DFT results

rVV10 run on Pb₄SSeTe₂ (space group Pm) finished: reciprocal of the direction-averaged inverse hole effective mass = 0.167 m_e
PBEsol run on BiSbO4 (space group P21/c), -4.5% biaxial strain in the (001) plane finished: mean atomic volume = 14 Å³/atom [lab value: unstrained BiSbO4 (C2/c): volume 12.86 Å³/atom (293 K, diffraction)]
r2SCAN run on Li3CaMnAs3 (space group R-3) (remark: doubtful: it includes the strain energy of another functional's geometry) finished: heat of formation = -0.7 eV/atom
RPBE+SOC run on Hf₃Se₈Zr, freestanding sheet, biaxially strained in plane by +1.5% finished: ionization energy = 5.5 eV
revPBE run on CoF₄Li (space group P2₁/c), uniaxial [010] strain of +2% finished: largest local magnetic moment (spin contribution) = 3.043 μB [lab value: unstrained CoF4Li (P21/c): ordered moment 3.62 μB (for Co, 2 K, neutron powder diffraction)]
LAK run on GeO₄Sn (space group F-43m) (remark: doubtful) finished: reciprocal of the direction-averaged inverse hole effective mass = 2.641 m_e
revTPSS run on TaNb3C4 (space group C2/m), at 3 GPa finished: average DOS within approximately ±0.2 eV of the Fermi level = 0.355 states/eV per atom
PET-OMat-S (machine-learned potential) run on As₄Ga₃PSb₂ (space group R3m) finished: heat of formation = 0.0 eV/atom
PBE run on Hf₂O₈SiSn (space group I-4m2), +3% (001) biaxial strain, out-of-plane dimension fixed finished: computed band gap = 3.0 eV
LDA run on NiAs-type chromium monotelluride (space group P6₃/mmc), (0001) biaxial strain, ε = -1% finished: average DOS within approximately ±0.2 eV of the Fermi level = 0.711 states/eV per atom, average Fermi velocity = 3.681 10⁵ m/s, spin polarisation in the vicinity of the Fermi level = 42.34 %, largest local magnetic moment (spin contribution) = 3.602 μB [lab value: unstrained CrTe (NiAs type, P63/mmc): ordered moment 2.45 μB (for Cr)]
r2SCAN run on NbPt₂Si₃ (space group Pmc2₁) (remark: doubtful: it includes the strain energy of another functional's geometry) finished: heat of formation = -0.7 eV/atom
PBE+U run on Na2Li3VO5 (space group C2/c) finished: mean atomic volume = 11 Å³/atom
r2SCAN run on C₇Nb₃Ta₂V₂ (space group R3m), uniaxial [0001] strain of -3% finished: average DOS within approximately ±0.4 eV of the Fermi level = 0.396 states/eV per atom, strain energy Es = 12.97 meV atom⁻¹, σ (uniaxial, tension positive) = -13.32 GPa
PBEsol run on Li₂NbO₆V (space group P4/m) finished: mean atomic volume = 10 Å³/atom
BLYP run on PZO (space group Pm-3m), under an applied pressure of 5 GPa finished: computed minimum direct band gap = 2.562 eV
PBE run on CrSi₄Ti (space group P2) finished: largest local magnetic moment (spin contribution) = 0.000 μB
revTPSS run on MnFePt6 (space group P4/mmm) finished: spin polarisation in the vicinity of the Fermi level = 1.94 %, largest local magnetic moment (spin contribution) = 3.837 μB
PET-MAD-S 1.6 (machine-learned potential) run on Al₂GaIn₂N₅ (space group Cm) finished: mean atomic volume = 12 Å³/atom
PBEsol run on gallium(II) telluride, freestanding sheet, lattice parameters set to GaSe values finished: average nearest-neighbor distance = 2.507 Å, z_max − z_min of the atomic positions = 5.262 Å, average nearest-neighbor distance at the 3-coordinate Te site = 2.591 Å
PBEsol run on BiGe₂Sb₃Te₈ (space group Cm), uniaxial [010] strain of +3% finished: strain energy Es = 3.420 meV atom⁻¹, σ (uniaxial, tension positive) = 0.790 GPa
PBEsol run on As₂Cu₃I₂Ta (space group Cmm2), under an applied pressure of 1.5 GPa finished: lowest Γ-point phonon frequency excluding acoustic modes (imaginary reported as negative) = 53.06 cm⁻¹
GFN1-xTB (tight binding) run on AlIn₃N₄ (space group Cm) finished: mean atomic volume = 16 Å³/atom
r2SCAN run on Sr2HfZrO6 (space group P4/m), on the lattice of Sr2HfTiO6 finished: me* = 0.50 m_e
PBE run on copper indium diselenide (space group P3m1) (remark: without LO-TO splitting) finished: highest-frequency Γ mode without LO–TO splitting = 211 cm⁻¹ [lab value: CuInSe2 (I-42d): highest zone-centre phonon 212 cm⁻¹ (unpolarised far-infrared reflectivity)]
rev-vdW-DF2 run on TaNbMo2S8 (space group Pm), -3.6% uniaxial strain along [010] finished: average DOS within approximately ±0.4 eV of the Fermi level = 0.506 states/eV per atom
PBE run on MgCdSTe (space group R3m) (remark: doubtful) finished: static dielectric constant κ = 10
PET-MAD-S 1.6 (machine-learned potential) run on silver hydrogen fluoride (space group R-3m) finished: mean atomic volume = 14 Å³/atom
PBEsol run on CuInO (space group P4₃22) finished: arithmetic mean of the Voigt and Reuss shear moduli = 3.08 GPa, Young's modulus (Voigt–Reuss–Hill average) = 9.06 GPa, C11 = 59.22 GPa, C12 = 53.11 GPa, C13 = 45.24 GPa, C33 = 48.88 GPa
r2SCAN run on GeSc2Se2Te2 (space group R3m) finished: average DOS within approximately ±0.2 eV of the Fermi level = 0.193 states/eV per atom
revPBE run on bcc Fe (space group Im-3m) finished: θD^el = 441.6 K [lab value: Debye temperature 467 K (α, bulk)]
PBE+D3(BJ) run on GaInS₂ (space group P-3m1), (0001) biaxial strain, ε = +1.5% finished: mean atomic volume = 24 Å³/atom
PBE run on niobium phosphide (space group I4₁md), (001) biaxial strain, ε = +1.6% finished: mean atomic volume = 16 Å³/atom